First-principles data

Task: estimate the rVV10 result for monoclinic C4H4Cl2HgN2O in No. 14.
Answer: volume 13.2 Å³ per atom
As measured, it has a volume of 13.60 Å³/atom (295 K, diffraction).

Task: estimate the rev-vdW-DF2 result for trigonal ordered PtS0.2Se1.6Te0.2 in No. 156 ((0001) in-plane biaxial strain of -1%).
Answer: volume 20.6 Å³ per atom

Task: estimate the DFT-LDA result for BiSeI in P21/m.
Answer: volume 33.2 Å³ per atom
In the lab, BiSeI (Pnma) shows a volume of 32.34 Å³/atom (293 K, diffraction).

Q: What does DFT (PBEsol) give for Mg6SiGe3 in Imma?
A: The volume is 19.6 Å³ per atom.

Q: What does r2SCAN meta-GGA give for tetragonal Ga1 Ni1 Zr2 in No. 123?
A: The volume is 17.4 Å³ per atom.

Task: estimate the rVV10 result for SrSb4O6Br2 in I4/mmm (-1.5% biaxial strain in the (001) plane).
Answer: volume 18.4 Å³ per atom

Q: What does DFT (PBEsol) give for orthorhombic Ag1 Cu1 Ir1 Ni5 in No. 71?
A: The volume is 11.8 Å³ per atom.

Task: estimate the PET-OMat-S (machine-learned potential) result for ZrSi2-type HfGe2.
Answer: volume 18.1 Å³ per atom
When HfGe2 (Cmcm) is measured, the volume is 18.03 Å³/atom (diffraction).

Task: estimate the r2SCAN+D3(BJ) result for OsO4 in I-42m.
Answer: volume 15.4 Å³ per atom
When OsO4 (C2) is measured, the volume is 16.43 Å³/atom (diffraction).

Q: What does HSE06+D3 give for orthorhombic C8 O4 Te2 in No. 58?
A: The volume is 17.0 Å³ per atom.

Task: estimate the DFT (PBEsol) result for monoclinic Ag4 Al1 Au4 in No. 8 ((001) in-plane biaxial strain of -1%).
Answer: volume 16.5 Å³ per atom

Q: What does PET-MAD-S 1.6 (machine-learned potential) give for trigonal Pb3 Se1 Te2 in No. 164?
A: The volume is 33.2 Å³ per atom.

Task: estimate the r2SCAN meta-GGA result for tetragonal Al4 Fe1 Rh2 in No. 139.
Answer: volume 14.1 Å³ per atom

Q: What does rVV10 give for orthorhombic C1 Cl1 F3 in No. 36 (at 2 GPa)?
A: The volume is 13.6 Å³ per atom.

Task: estimate the BEEF-vdW result for CaZrTeO6 in P312.
Answer: volume 14.3 Å³ per atom

Q: What does HSE06 hybrid DFT give for tetragonal Cu8 Sn1 in No. 139?
A: The volume is 13.1 Å³ per atom.